Calculated properties

At the PBE level, rock-salt TiN (at 7.5 GPa) shows a volume of 9 Å³ per atom. When TiN (Fm-3m) at ambient pressure is measured, the volume is 9.51 Å³/atom (diffraction).

At the PBEsol level, W3Nb2 (I4/mmm) (remark: without LO-TO splitting) shows a highest zone-center phonon of 256 cm⁻¹.

At the LDA level, GaInN2 (P3m1) shows a volume of 13 Å³ per atom.

According to PBEsol, O3-NaRhO2 (+3% biaxial strain in the (11-20) plane) has a volume of 11 Å³ per atom. As measured, unstrained NaRhO2 (R-3m) has a volume of 10.75 Å³/atom (diffraction).

According to Tersoff (force field), cubic GaAs (-1% uniaxial strain along [110]) has an energy relative to the unstrained cell of 0.717 meV/atom and a uniaxial stress, positive in tension of -1.021 GPa.

According to TPSS, half-Heusler TaFeSb (remark: without LO-TO splitting) has a highest zone-center phonon of 279 cm⁻¹.

At the r2SCAN level, WRuGe2 (Fm-3m) shows a volume of 14 Å³ per atom.

According to PBE, face-centered cubic Pt has a volume of 16 Å³ per atom. Experiment gives it a volume of 15.09 Å³/atom (diffraction).